Calculated properties

optB88-vdW predicts that B2AsSb (space group R3m, #160) (-2% uniaxial strain along [0001]) has a volume per atom of 16.1 Å^3/atom. DFT (PBE) gives Ag3AuCu2Sn2 (space group Amm2) (-2.25% biaxial strain in the (001) plane) a volume per atom of 18.0 Å^3/atom. Experimentally, HfSiO4 (I41/amd) has a volume of 10.73 Å³/atom (diffraction). revPBE predicts that HfSiO4 (space group Cmmm, #65) has a volume per atom of 10.5 Å^3/atom. DFT (PBEsol) predicts that Co3Cu3Sn2 (space group Pmm2, #25) has a volume per atom of 12.9 Å^3/atom. DFT (PBE) predicts that ordered IrGe0.5Si0.5 (space group P2_1, #4) (+1.5% biaxial strain in the (001) plane) has a volume per atom of 14.4 Å^3/atom. SevenNet-0 (machine-learned potential) predicts that NbMoCSi (space group P3m1, #156) (P3m1 order with 57% unlike pairs) has a volume per atom of 13.5 Å^3/atom. As measured, unstrained InSb (F-43m) has a volume of 33.85 Å³/atom (diffraction). PET-OMAD-S (machine-learned potential) gives InSb (space group Immm, #71) (-1.5% biaxial strain in the (100) plane) a volume per atom of 26.2 Å^3/atom. DFT (PBE) gives Tb6Co5In2Ga15 (space group C2/m, #12) a volume per atom of 18.0 Å^3/atom. DFT (LDA) gives InB3N3As (space group Pmm2, #25) (at 1 GPa) a volume per atom of 16.4 Å^3/atom. DFT (LDA) predicts that InGa7P8 (space group P3m1) (+3% biaxial strain in the (0001) plane) has a volume per atom of 21.2 Å^3/atom. DFT (PBE) gives FeZnPBr (space group Pm, #6) (+0.8% biaxial strain in the (100) plane) a volume per atom of 18.9 Å^3/atom. DFT (PBEsol) predicts that K2MnF4 (space group I4/mmm, #139) has a volume per atom of 16.2 Å^3/atom. As measured, unstrained K6Si2O7 (P21/c) has a volume of 17.05 Å³/atom (diffraction). DFT (PBEsol) gives K6Si2O7 (space group P2_1/c, #14) (+1.6% uniaxial strain along [010]) a volume per atom of 16.9 Å^3/atom. rev-vdW-DF2 gives Sn3MoSe4Te4 (space group P3m1) a volume per atom of 26.9 Å^3/atom. As measured, unstrained PdSe (P42/mbc) has a volume of 19.50 Å³/atom (153 K, diffraction). DFT (PBE) predicts that PdSe (space group P4_2/m, #84) (-3% biaxial strain in the (001) plane) has a volume per atom of 19.9 Å^3/atom. PET-OMat-S (machine-learned potential) predicts that MgTiGeO5 (space group Amm2) (+3% biaxial strain in the (100) plane) has a volume per atom of 11.9 Å^3/atom.